With PET-MAD-S 1.6 (machine-learned potential), we obtain for a neutral vacancy on the Te sublattice (V$_{\mathrm{Te}}$) (site 4 of 4) in monoclinic MoTe$_{4}$Zr [P2$_{1}$/m, #11] (pure-element reservoirs, 24-atom supercell) (remark: doubtful: it includes the strain energy of another functional's geometry) a defect formation energy of 1.98 eV. With PBEsol, we obtain for a neutral vacancy on the C sublattice (V$_{\mathrm{C}}$) in tetragonal B$_{2}$CLaNi$_{2}$ [I4/mmm, #139] (30-atom host supercell) a DOS near E$_{F}$ (about ±0.4 eV) of 0.435 states/eV per atom. Calculations on cubic HNa [Fm$\bar{3}$m, #225] with PET-OMAD-S (machine-learned potential) yield a shear modulus (VRH average) of 18.23 GPa, a VRH Young's modulus of 42.99 GPa, a c$_{11}$ of 45.46 GPa, a c$_{12}$ of 10.75 GPa, a c$_{44}$ of 18.84 GPa and a ν (Hill average) of 0.179. With PBE, we obtain for Al-site Fe (Fe$_{\mathrm{Al}}$) in AlC$_{2}$Ta$_{3}$ MAX phase (x_Fe = 25%) an a of 3.106 angstrom, a cell length c of 18.98 angstrom, a ⟨d$_{NN}$⟩ (dopant site, 12-fold coordination) of 2.879 angstrom and a relative change in mean atomic volume of -1.107 %. Calculations on orthorhombic Al$_{4}$Ni$_{3}$Pt(100) surface [Cmmm, #65] (5.8 Å slab) with PBEsol yield a mean NN distance of 2.422 angstrom, a film thickness measured between the outermost atomic centers of 5.426 angstrom and a separation of the closest pair of atoms of 2.387 angstrom. Calculations on orthorhombic As$_{4}$Ga$_{2}$In$_{3}$Sb [Imm2, #44] with MACE-MPA-0 (machine-learned potential) yield a lowest zone-center optical phonon frequency (negative if imaginary) of 42.63 cm⁻¹. Calculations on Ti-site Nb (Nb$_{\mathrm{Ti}}$) in hexagonal MoN$_{2}$Ti [P$\bar{6}$m2, #187] (x_Nb = 25%) with r2SCAN yield a DOS near E$_{F}$ (about ±0.4 eV) of 0.232 states/eV per atom. With PBEsol, we obtain for PbGeSi4N8 [Pm] a volume per atom of 11.9 Å^3/atom. With PBE, we obtain for orthorhombic AlGa$_{2}$NP$_{2}$(100) surface [Imm2, #44] (3.6 Å slab) (remark: doubtful: it includes the strain energy of another functional's geometry) a surface energy γ of 0.61 J m-2. Calculations on a neutral vacancy on the Ti sublattice (V$_{\mathrm{Ti}}$) (site 3 of 3) in monoclinic O$_{8}$Ti$_{3}$Zr [Cm, #8] (36-atom host supercell) with PBEsol yield an average outward movement of the atoms coordinating the defect site of 0.137 angstrom and a maximum host-atom displacement of 0.587 angstrom. With PW91, we obtain for the (10-10) surface of Al6SbP2As3 [P31m] (18.1 Å film) a conduction band minimum below the vacuum level of 3.88 eV. Calculations on a neutral vacancy on the Ga sublattice (V$_{\mathrm{Ga}}$) in tetragonal GaSnTe$_{2}$ [P4/mmm, #123] (32-atom host supercell) with r2SCAN yield an average outward movement of the atoms coordinating the defect site of 0.155 angstrom and a maximum host-atom displacement of 0.181 angstrom. With CHGNet 0.3.0 (machine-learned potential), we obtain for the (010) surface of FeNiB2 [Amm2] (8.4 Å film) a surface energy γ of 1.54 J m-2. Calculations on rhombohedral GeO$_{4}$Zn$_{3}$(11$\bar{2}$0) surface [R3m, #160] (5.1 Å slab) with PBE yield a mean NN distance of 1.899 angstrom, a film thickness measured between the outermost atomic centers of 4.048 angstrom and a separation of the closest pair of atoms of 1.816 angstrom. Calculations on a 2D form of α-GeS (1-layer-thick film) with PBE0@PBE yield a calculated direct gap E$_{g}$,dir of 3.196 eV. As measured, bulk GeS (Pnma) has a smallest direct gap of 1.6 eV (single crystal, room-temperature absorption). Calculations on rhombohedral AlIn$_{3}$O$_{6}$ [R3, #146] with PBE yield an E$_{f}$ of -1.88 eV/atom.